- FeMoO4 [P-1]: r2SCAN+U density 5.46 g/cm³, energy above competing phases 38 meV/atom; vs expt.: FeMoO4 (β (MnMoO4 type, monoclinic), C2/m): density = 4.368 g/cm³ (X-ray density)
- FePO₄·H₂O [C2/c]: r2SCAN+U bulk modulus 74 GPa
- CsKPd₂F₆ [Fm-3m]: HSE net moment 0.00 μB/atom
- Cs₂CaYBr₆ [R3m]: r2SCAN+rVV10 volume 35.7 Å³/atom
- Sm₂CuFeO₆ [P2₁/c]: HSE density 7.57 g/cm³, energy above competing phases 33 meV/atom
- Tm₂MgSe₄ [Fd-3m]: HSEsol energy of formation -1.93 eV/atom
- K₃RuO₄ [P-1]: r²SCAN largest atomic moment 1.34 μB, magnetisation 0.00 T, lead of parallel spins over the best other order -51.9 meV per magnetic atom
- Rh2CuBe3 [P-3m1]: r²SCAN volume 10.2 Å³/atom
- BiCrO₄ [P6₂22]: r2SCAN+U (remark: the magnetic order is undecided) net moment 0.17 μB/atom
- Na₂VF₄ [Cmmm]: r2SCAN+U largest atomic moment 2.25 μB, magnetisation 0.00 T, lead of parallel spins over the best other order -5 meV per magnetic atom
- Ac₂NiMnO₆ [I4/m]: r2SCAN+U density 9.07 g/cm³, energy above competing phases -48 meV/atom
- ThNi₂H₆ [P6/mmm]: r²SCAN energy of formation -0.40 eV/atom
- Ca₃Mn₂N₂F₄ [Pmmn]: r²SCAN energy of formation -2.65 eV/atom
- rock-salt hafnium monocarbide [Fm-3m]: GGA-PBE energy of formation -0.92 eV/atom; vs expt.: formation enthalpy = -225.9 kJ/mol (cubic, 298 K)
- KLi₆AsS₂ [Immm]: a learned potential, on a structure that the potential relaxed and DFT didn't volume by a learned potential, on a structure that it relaxed and DFT didn't 18.77 Å³ per atom, formation energy by a learned potential, on a structure that it relaxed and DFT didn't -1.145 eV per atom, energy above rivals by a learned potential, on a structure that it relaxed and DFT didn't 86 meV per atom
- Rb2PtP2 [Cmcm]: GGA-PBE volume 30.0 Å³/atom
- ThPaPt2P2 [P-6m2]: r²SCAN net moment 0.00 μB/atom
- Heusler TmPd₂Pb: r²SCAN (remark: 4f levels left out) computed band gap 0.00 eV
- wurtzite magnesium sulphide: r2SCAN+rVV10, harmonic lowest optical phonon at Γ (negative if imaginary) by r2SCAN 91 cm⁻¹, highest phonon at Γ without the LO shift by r2SCAN 344 cm⁻¹, lowest phonon among the waves that double the cell (negative if imaginary) by r2SCAN 68 cm⁻¹, most imaginary phonon (negative, or 0 if there is none) by r2SCAN 0 cm⁻¹, top of the phonon spectrum by r2SCAN 440 cm⁻¹, mean phonon frequency by r2SCAN 250 cm⁻¹; vs expt.: MgS (Fm-3m): highest zone-centre phonon = 240 cm⁻¹ (infrared spectroscopy)
- Mg₃V₄O₁₁ [P-1]: the learned potential PET-OMATPES, at its own relaxed structure and not DFT's volume in a learned potential, at its own relaxed structure 13.06 Å³ per atom, formation energy in a learned potential, at its own relaxed structures -2.633 eV per atom, energy above rivals in a learned potential, at its own relaxed structures 115 meV per atom
- lithium zinc arsenide [P6₃mc]: r²SCAN computed least direct gap 1.06 eV; vs expt.: LiZnAs (F-43m): band gap = 1.51 eV
- NaSbO3 [Imma]: r²SCAN density 5.60 g/cm³, energy above competing phases 62 meV/atom, cohesive energy 4.16 eV/atom; vs expt.: NaSbO3 (brizziite, R-3): density = 4.82 g/cm³ (specific gravity)
- Sc₂Te [P-3m1]: GGA-PBE largest atomic moment 0.28 μB, magnetisation 0.16 T, size of the spin polarisation at Fermi level 33 %, lead of parallel spins over the best other order 1 meV per magnetic atom
- CuInGeS₄ [Imma]: HSE computed band gap 0.79 eV